Computed values

- Ga5NP3As (Cm, no. 8): PET-OMat-S (machine-learned potential) formation energy -0.3 eV per atom
- Mn2Al2PbSi (P4mm, no. 99), FM ordering: rSCAN density of states within about 0.4 eV of the Fermi level 0.479 states/eV per atom, spin polarisation near the Fermi level -1.57 %, largest spin moment on one atom 2.301 μB
- Ba2ScTaO6 (P4/mmm, no. 123): AM05 elastic Debye temperature 525.0 K
- Pb5SSeTe3 (I4mm, no. 107), uniaxially strained by -1.6% along [001]: PBE calculated smallest direct gap 0.467 eV
- KMg2Ga (F-43m, no. 216): PBEsol lowest optical phonon at the zone centre (negative if imaginary) 85.43 cm⁻¹
- indium monosulfide (InS), two-dimensional (2D) nanosheet, uniaxially strained in-plane by -0.8%, normal to a shortest lattice vector: PBEsol+D3(BJ) ionization energy 6.3 eV
- copper selenate (CuSeO4) (Cmcm, no. 63): PBEsol+U magnetic moment 0.2 μB per atom
- Cr2PCl (R3m, no. 160), constrained to the Mg2PCl lattice: rev-vdW-DF2 mean distance to the nearest neighbour 2.427 Å, mean distance from the Cr site to its first shell of neighbours 2.491 Å
- iron phosphorus trisulfide (FePS3) (C2/m, no. 12): HSEsol (remark: not the ground state) calculated smallest direct gap 2.783 eV, largest spin moment on one atom 3.502 μB; vs measured: ordered moment = 4.52 μB (monoclinic layered, single crystal, for Fe, 2 K, single-crystal neutron diffraction)
- In2NiF4 (I4/mmm, no. 139): PBEsol (remark: not the ground state; doubtful) electron effective mass 1.56 electron masses
- WTiO4 (Cmmm, no. 65): PBE volume 11 Å³ per atom
- Ni3Al4 (C2/m, no. 12), shear strain of +1.5% between the [001] and [010] directions: vdW-DF-cx density of states within about 0.2 eV of the Fermi level 0.493 states/eV per atom
- NaCuCdTe2 (P-4m2, no. 115): PBEsol formation energy -0.3 eV per atom
- Zn2SeTe (P3m1, no. 156), shear strain of +1.5% between the [11-20] and [1-100] directions: HSE06@PBE calculated band gap 1.2 eV; vs measured: unstrained ZnSe0.5Te0.5 (alloy, F-43m): band gap = 2.12 eV
- WIr3O8 (R-3, no. 148): LAK density of states within about 0.4 eV of the Fermi level 0.269 states/eV per atom
- NbReSn2S8 (Pmm2, no. 25): PBE+D3(BJ) density of states within about 0.4 eV of the Fermi level 0.345 states/eV per atom